AgInSe$_2$ [R3m] by r²SCAN -> volume 28.3 Å³ per atom [experimental value: AgInSe2 (I-42d): volume = 27.00 Å³/atom (diffraction)]
half-Heusler MgNiBi, at 1 GPa by LDA -> volume 19.0 Å³ per atom